Computed values

* monoclinic LaAsS$_3$ (space group P2$_1$/m): AM05 calculated bandgap 1.24 eV
* orthorhombic MgZnSiO$_4$ (space group I2$_1$2$_1$2$_1$): HSE06@PBE calculated bandgap 5.31 eV
* cubic caesium hexafluoroaluminate, uniaxially strained by +1% along [111]: PBE calculated bandgap 6.25 eV
* rhombohedral scandium orthoaluminate (space group R3), -1.5% isotropic strain within the (0001) plane: HSE06 calculated bandgap 6.45 eV
* orthorhombic HfNb$_3$O$_8$ (space group Immm), +2.4% isotropic strain within the (010) plane: r²SCAN calculated bandgap 0.00 eV
* tetragonal CSiO$_4$ (space group I4$_1$md), uniaxially strained by -1.2% along [110]: HSE06@PBE calculated bandgap 7.13 eV
* orthorhombic ordered Mg$_{0.25}$Cd$_{0.25}$Zn$_{0.5}$O (space group Pmm2), -1% isotropic strain within the (100) plane: LDA calculated bandgap 0.81 eV
* tetragonal ordered BaZr$_{0.5}$Ti$_{0.5}$O$_3$ (space group P4/mmm), -3% isotropic strain within the (110) plane: PBE0 calculated bandgap 4.34 eV; vs measured: unstrained BaZr0.5Ti0.5O3 (alloy, Pm-3m): band gap 3.3 eV (diffuse reflectance)
* ScB7N8 (space group Amm2): rev-vdW-DF2 calculated bandgap 1.47 eV
* orthorhombic PbSnSSe (space group Pmm2), uniaxially strained by -3% along [001]: HSE06 calculated bandgap 0.00 eV
* monoclinic GeSi$_2$O$_6$ (space group C2), uniaxially strained by -2.4% along [001]: HSE06@PBE calculated bandgap 6.50 eV
* orthorhombic ordered Sc$_{0.5}$Al$_{0.5}$N (space group Pna2$_1$): HSE06 calculated bandgap 4.41 eV
* cubic TiGeO$_4$ (space group F$\bar{4}$3m): GW (G0W0 from PBE) calculated bandgap 6.88 eV
* orthorhombic ordered Hf$_{0.25}$Zr$_{0.25}$Ti$_{0.5}$O$_2$ (space group Pmmm), +2% isotropic strain within the (001) plane: HSEsol calculated bandgap 3.20 eV
* rhombohedral aluminum(III) oxide (space group R$\bar{3}$), -1.5% isotropic strain within the (0001) plane: HSE06 calculated bandgap 7.79 eV; vs measured: unstrained Al2O3 (phase not stated): band gap 9.2 eV
* GeSiO4 (space group C2), on the lattice of SnSiO4: HSE06@PBE calculated bandgap 6.06 eV
* monoclinic ordered PbS$_{0.75}$Te$_{0.25}$ (space group Cm), P1-ordered, unlike-pair fraction 46%: PBE calculated bandgap 0.60 eV
* alpha-tin(II) oxide: LDA (remark: doubtful: the gap is so narrow that the bands may be crossed or inverted) calculated bandgap 0.04 eV; vs measured: band gap 0.7 eV (indirect, optical absorption)
* LaYAl2O6 (space group R32), +0.8% biaxial strain in the (0001) plane: HSE06@PBE calculated bandgap 6.71 eV
* zinc-blende ZnS, +1.6% isotropic strain within the (001) plane: GW (G0W0 from PBE) calculated bandgap 3.20 eV; vs measured: unstrained ZnS (zinc-blende, F-43m): band gap 3.67 eV (298 K, direct, optical absorption)
* In2Ga2P3As (space group R3m), +3% biaxial strain in the (0001) plane: GW (G0W0 from PBE) calculated bandgap 0.60 eV
* orthorhombic VHf$_7$Si$_8$ (space group Pmmm): MS2 calculated bandgap 0.00 eV
* Mg6SeTe5 (space group P3m1), +3.6% shear strain between [1-100] and [0001]: LAK calculated bandgap 2.78 eV
* α-manganous sulfate, collinear AFM, moments changing sign from one (001) plane to the next: mBJ calculated bandgap 4.86 eV